TiMoNi in I4mm by r2SCAN meta-GGA -> atomic volume 13.9 Å^3/atom
Pb3SnS2Se2 in R-3m by DFT-LDA -> atomic volume 25.3 Å^3/atom
CaAuAgGe2 in F222 by HSE06 hybrid DFT -> atomic volume 20.5 Å^3/atom
MoVIr2 in P4/mmm by SCAN -> atomic volume 13.8 Å^3/atom
MgB2C2 in Pnnm by CHGNet 0.3.0 (machine-learned potential) -> atomic volume 9.4 Å^3/atom
scheelite-type lutetium orthovanadate by HSE12s -> atomic volume 11.2 Å^3/atom [measured: LuVO4 (I41/amd): volume = 12.80 Å³/atom (298 K, diffraction)]
CdHg4Se3Te2 in Cm by HSE06 hybrid DFT -> atomic volume 31.7 Å^3/atom
iodine monochloride in P21/c by MACE-MPA-0+D3(BJ) (machine-learned potential) -> atomic volume 35.5 Å^3/atom [measured: volume = 35.72 Å³/atom (diffraction)]